Calculations on Mg3CdTe4 in #25 with DFT-PBEsol yield a theoretical band gap of 1.83 eV. In the lab, Mg3CdTe4 (alloy, F-43m) shows a band gap of 2.8 eV (film).
With MS-B86bl, we obtain for CaCd3O4 in #65 (biaxially strained by -0.5% in the (001) plane) a volume of 13.6 Å³/atom.
Calculations on RhK2CsO2 in #139 (biaxially strained by +1% in the (001) plane) with PET-OMat-S+D3(BJ) (machine-learned potential) yield a volume of 23.7 Å³/atom.
With GLLB-SC, we obtain for CBrAs in R3m (-1% biaxial strain in the (0001) plane) a hole mass (harmonic mean over directions) of 1.428 m_e.
With DFT (r2SCAN), we obtain for Sr3Ge2O7 in #139 (uniaxial strain ε = -3% along [110]) a hole mass (harmonic mean over directions) of 1.095 m_e, an energy relative to the unstrained cell of 10.28 meV/atom and a uniaxial stress, positive in tension of -8.931 GPa.
Calculations on Al3In2AsP4 in #160 with DFT (r2SCAN) yield a formation energy of -0.55 eV/atom.
Calculations on Co2Si in #225 with hybrid DFT (HSE06) (remark: doubtful: it includes the strain energy of another functional's geometry) yield a formation energy of 0.20 eV/atom. In experiments on Co2Si (Co2Si type, orthorhombic, Pnma), the formation enthalpy is -27.6 kcal/mol.
Calculations on FeY2C in #71 (without spin polarization) with DFT (LDA) yield a theoretical band gap of 0.00 eV.
Calculations on Al4CuLuGe2 in #166 with DFT (r2SCAN) yield a formation energy of -0.38 eV/atom.
Calculations on CF2OS in #14 (biaxially strained by -1.5% in the (010) plane) with r2SCANh yield a theoretical band gap of 4.65 eV.
Calculations on ZnHfO3 in R-3 with MACE-MPA-0 (machine-learned potential) yield a formation energy of -2.76 eV/atom.
Calculations on KScTe4 in P4/nbm (on the lattice of KGdTe4) with DFT (r2SCAN) yield a theoretical smallest direct gap of 1.013 eV.
With r2SCAN+D3(BJ)-ATM, we obtain for C16H14IN3S2 in #1 (at 6 GPa) a volume of 8.9 Å³/atom.
With DFT-PBEsol, we obtain for Fr2TiH6 in P-3m1 a theoretical band gap of 0.78 eV.
With DFT (LDA), we obtain for LiPS in #11 a bulk modulus of 39 GPa.
With PBEsol+DMFT, we obtain for SnCuO2 in #12 (biaxially strained by -1.5% in the (010) plane) a largest lasting moment of a d shell in the paramagnet of 0.834 μB and a largest instantaneous moment of a d shell of 0.935 μB.
With DSH, we obtain for In2Ge2O7 in #96 (fixed Y2Ge2O7 cell) a theoretical smallest direct gap of 4.301 eV. As measured, unstrained In2Ge2O7 (C2/m) has a band gap of 4.43 eV.
Calculations on Pt3ReY2Si4 in #115 (+4.5% (001) biaxial strain, out-of-plane dimension fixed) with DFT (r2SCAN) yield a density of states within about 0.2 eV of the Fermi level of 0.359 states/eV per atom, an energy relative to the unstrained cell of 75.65 meV/atom and a mean in-plane stress, positive in tension of 14.20 GPa.
With PET-OMat-S (machine-learned potential), we obtain for Co4CrHf5 in #123 a shear modulus (Hill average) of 59.93 GPa, a Young's modulus (Hill average) of 157.6 GPa, an elastic constant C11 of 234.6 GPa, an elastic constant C12 of 112.4 GPa, an elastic constant C13 of 94.40 GPa and an elastic constant C33 of 208.2 GPa.
With r2SCAN+D3(BJ), we obtain for Ti4TaS7Se3 in #156 a volume of 19.9 Å³/atom.
Calculations on TaY3O7 in #63 (biaxially strained by -2% in the (010) plane) with DFT-PBEsol yield a volume of 12.6 Å³/atom. As measured, unstrained TaY3O7 (C2221) has a volume of 13.17 Å³/atom (diffraction).
With DFT (r2SCAN), we obtain for Na4ZnMgSi2Se8 in #38 (at 2 GPa) (remark: doubtful) a hole mass (harmonic mean over directions) of 1.005 m_e.
With DFT (r2SCAN), we obtain for SrCa4Ag5 in P4/mmm a volume of 26.0 Å³/atom.
With DFT-PBEsol, we obtain for LaPtGa2 in Cmmm (-3% biaxial strain in the (010) plane) a volume of 20.0 Å³/atom.